DFT results

HSE06@PBE run on HfSSe (P2/m, No. 10), free-standing 2D crystal, 2 layers thick finished: VBM depth below vacuum = 6.19 eV
LDA run on B2AsSb (11-20) surface (R3m, No. 160), 3.5-Å-thick slab finished: mean nearest-neighbour (NN) spacing = 2.011 Å, film thickness measured between the outermost atomic centers = 2.331 Å, shortest interatomic distance = 1.946 Å
LDA run on Al2PdAg (Fm-3m, No. 225) finished: DOS near E_F (about ±0.2 eV) = 0.212 states/eV per atom, mean magnitude of the group velocity on the Fermi surface = 12.43 10⁵ m/s
GGA-PBEsol run on Al4CuRu (P4/mmm, No. 123) finished: DOS near E_F (about ±0.4 eV) = 0.372 states/eV per atom
GGA-PBEsol run on W4Nb (010) surface (Fmmm, No. 69), 4.5-Å-thick slab finished: DOS near E_F (about ±0.2 eV) = 1.110 states/eV per atom
rev-vdW-DF2 run on WNbTe4 (P-6m2, No. 187), O_i^{0} defect, 24-atom supercell finished: displacement d_max of the most displaced host atom = 0.209 Å
GGA-PBEsol run on Ta2O5 (010) surface (Cmmm, No. 65), 13.1-Å-thick slab finished: electron affinity χ = 4.78 eV [measured: Ta2O5 (phase not stated): electron affinity 3.2 eV]
LDA run on BiI3 (P-31m, No. 162), free-standing 2D crystal, 1 monolayer finished: electron affinity χ = 4.26 eV
GGA-PBEsol run on SrCaPBr (P4/mmm) (remark: doubtful) finished: Voigt–Reuss–Hill shear modulus = 25.62 GPa, Young's modulus (Voigt–Reuss–Hill average) = 64.33 GPa, elastic stiffness coefficient c11 = 73.30 GPa, elastic stiffness coefficient c12 = 39.70 GPa, elastic stiffness coefficient c13 = 11.31 GPa, elastic stiffness coefficient c33 = 125.2 GPa
rSCAN run on Al (Fm-3m), (110) surface, 4.3 Å film (remark: doubtful: it includes the strain energy of another functional's geometry) finished: surface formation energy = 1.03 J/m² [measured: Al (fcc, Fm-3m): mean surface energy 1.169 J/m² (polycrystal, ultrasonic measurement)]
GGA-PBEsol run on ordered GaP0.8Sb0.2 (100) surface (I-4m2, No. 119), 7.9-Å-thick slab finished: VBM depth below vacuum = 4.64 eV
GGA-PBE run on wurtzite InAs (11-20) surface, 8.7-Å-thick slab finished: VBM depth below vacuum = 5.09 eV [measured: InAs (F-43m): ionisation energy 5.3 eV (photoemission threshold)]
GGA-PBEsol run on ZnLaSbO (100) surface (P4/nmm, No. 129), 8.4-Å-thick slab finished: computed energy band gap = 0.51 eV
GGA-PBE run on ordered LuScAs0.5P1.5 (I4/mmm, No. 139) finished: crystallographic density D_x = 6.146 g/cm^3, mean nearest-neighbour (NN) spacing = 2.722 Å, cell parameter a = 5.472 Å, c = 10.97 Å, mean separation ⟨d⟩ between phosphorus and its 6 closest neighbors = 2.733 Å, mean separation ⟨d⟩ between arsenic and its 6 closest neighbors = 2.752 Å
SevenNet-l3i5 (machine-learned potential) run on SnPtMgLi (F-43m, No. 216) finished: volume per atom = 17.2 Å3/atom [measured: volume 16.36 Å³/atom (diffraction)]
MACE-MPA-0 (machine-learned potential) run on PdPt3Si4 (Pmc2_1, No. 26) finished: incompressibility = 178 GPa
r²SCAN run on alpha-NaS, Cl_S defect (site 2 of 2), 16.7% Cl-doped (remark: doubtful) finished: net μ_spin per cell = 0.200 μB, maximum site-projected spin moment = 0.099 μB
Stillinger-Weber (force field) run on ordered CdTe0.25S0.75 (P-43m, No. 215) finished: incompressibility = 56 GPa
HSE06@PBE run on w-BN (P63mc), (11-20) surface, 3.8 Å film finished: computed energy band gap = 3.54 eV [measured: bulk BN (hexagonal (α-BN), P63/mmc): band gap 6.0 eV (approximate)]
r²SCAN+rVV10 run on ZrPI (P3m1, No. 156), free-standing 2D crystal, 3 layers thick finished: cleaving energy = 0.49 J/m²
rev-vdW-DF2 run on ordered Ba0.5Ca0.5TiO3 (Pmm2, No. 25), Pb_Ca defect, 1 out of 4 (remark: doubtful: it includes the strain energy of another functional's geometry) finished: substitution energy = 4.21 eV
GGA-PBEsol run on SnHgNa2 (F-43m, No. 216) finished: DOS near E_F (about ±0.2 eV) = 0.156 states/eV per atom, mean magnitude of the group velocity on the Fermi surface = 8.092 10⁵ m/s
RPBE+D3 run on Al3Ga3As5Sb (P3m1, No. 156) (remark: doubtful: it includes the strain energy of another functional's geometry) finished: E_f = -0.35 eV per atom
SCAN run on ordered Sn0.5Ge0.5O2 (Pmn2_1, No. 31) finished: computed lowest direct band-gap energy E_dir = 1.282 eV
revTPSS run on GeBi3SbSe7 (P3m1), neutral Sb-on-Se antisite (site 5 of 7), 36-atom cell, from the pure elements (remark: doubtful: it includes the strain energy of another functional's geometry) finished: formation enthalpy = 1.61 eV
PBE+D4 run on GaS (R-3m) finished: computed energy band gap = 1.51 eV [measured: GaS (3-layer polytype, R-3m): band gap 2.55 eV (film, room-temperature photoluminescence)]
PET-MAD-S 1.6+D3(BJ) (machine-learned potential) run on VScSi2 (100) surface (Pmn2_1, No. 31), 7.2-Å-thick slab finished: surface formation energy = 2.13 J/m²
GGA-PBEsol run on ordered Ga0.75Al0.25P0.75Sb0.25 (P3m1, No. 156), Mg_Ga defect (site 1 of 3), 1 out of 12 (remark: doubtful: the moment doesn't fit the electron count, so bands are partly filled on this k-mesh) finished: computed E_LUMO − E_HOMO = 0.000 eV
GGA-PBEsol run on AlNi2Ti2Sb (R3m, No. 160), Y_Ti defect (site 1 of 2), 1 out of 8 finished: substitution energy = 0.61 eV
rev-vdW-DF2 run on Fe2SSe (P4mm), sheet, 1 layer (remark: doubtful) finished: work function φ = 4.99 eV
LDA run on ordered Mg0.5Hg0.5Te (R3m, No. 160) finished: computed lowest direct band-gap energy E_dir = 0.234 eV
GGA-PBEsol run on ScGe2SbSe5, Bi_Se defect (next to 6 Ge) in a sheet, 5% Bi-doped finished: thickness t measured between outermost atomic centres = 13.14 Å, avg. dopant–NN distance (6 neighbors) = 2.851 Å, relative variation of the area per atom = 0.122 %